Calculated properties

Calculations on Nb3VSe8 in P3m1 with PBE+D3(BJ) yield a density of electronic states g(E) within roughly 0.4 eV on either side of the Fermi level of 0.650 states/eV per atom, a spin polarisation near the Fermi level of -8.54 % and a largest single-site spin moment (m_max) of 0.899 μ_B.
With PBE, we obtain for LiSbSe2 in Cm a mean Sb-site bond distance (CN = 3) of 2.728 angstrom.
Calculations on ZnBeSeTe in P3m1 with PET-OMat-S (machine-learned potential) yield a lowest zone-centre optic mode frequency (negative when imaginary) of 58.49 cm^-1.
With PBE, we obtain for chromium iron aluminum germanide (CrFeAl2Ge2) in P-4m2 ((100)-plane biaxial strain: +1%) a density of electronic states g(E) within roughly 0.2 eV on either side of the Fermi level of 0.430 states/eV per atom, a spin polarisation near the Fermi level of -31.77 % and a largest single-site spin moment (m_max) of 1.730 μ_B.
With MACE-MPA-0 (machine-learned potential), we obtain for InN in F-43m an atomic volume of 16.2 Å³ per atom. In the lab, InN (P63mc) shows a volume of 15.39 Å³/atom (diffraction).
With SCAN, we obtain for WMo3 in P2/m (+4.5% uniaxial strain along [100]) a density of electronic states g(E) within roughly 0.2 eV on either side of the Fermi level of 0.520 states/eV per atom and a mean carrier speed at the Fermi energy of 7.476 10⁵ m/s.
Calculations on ordered CdS0.5Se0.5 in P3m1 with PBEsol yield a theoretical density of 5.308 g/cm3, an average nearest-neighbor distance of 2.560 angstrom, an a-axis length of 4.203 angstrom, a lattice constant c of 20.61 angstrom and a mean Cd-site bond distance (CN = 4) of 2.575 angstrom.
Calculations on TiAl2 intermetallic in Cmmm with PET-OMat-S (machine-learned potential) yield a lowest zone-centre optic mode frequency (negative when imaginary) of 212.9 cm^-1.
Calculations on W in Im-3m with PBE yield a density of electronic states g(E) within roughly 0.2 eV on either side of the Fermi level of 0.457 states/eV per atom, a mean carrier speed at the Fermi energy of 8.031 10⁵ m/s, a shear modulus (VRH average) of 150.1 GPa, a Young's modulus (Voigt–Reuss–Hill average) of 387.3 GPa, a C11 of 518.5 GPa and a C12 of 201.7 GPa. Measurements on it find a shear modulus of 161 GPa (approximate value), a Young's modulus of 400 GPa (wire), a C11 of 533 GPa (bcc) and a C12 of 205.8 GPa (single crystal, 293 K, ultrasonic).
With PET-MAD-S 1.6 (machine-learned potential), we obtain for NaLi2CuTiSe4 in P-42m (-1% biaxial strain in the (001) plane) an atomic volume of 24.3 Å³ per atom.
With MACE-MPA-0+D3(BJ) (machine-learned potential), we obtain for ordered Sc0.5Al0.5N in Pna2_1 a total-energy difference E − E_R-3m of 76.75 meV/atom.
Calculations on RuIr intermetallic in P-6m2 with PBE yield a density of electronic states g(E) within roughly 0.2 eV on either side of the Fermi level of 0.965 states/eV per atom and a mean carrier speed at the Fermi energy of 5.110 10⁵ m/s.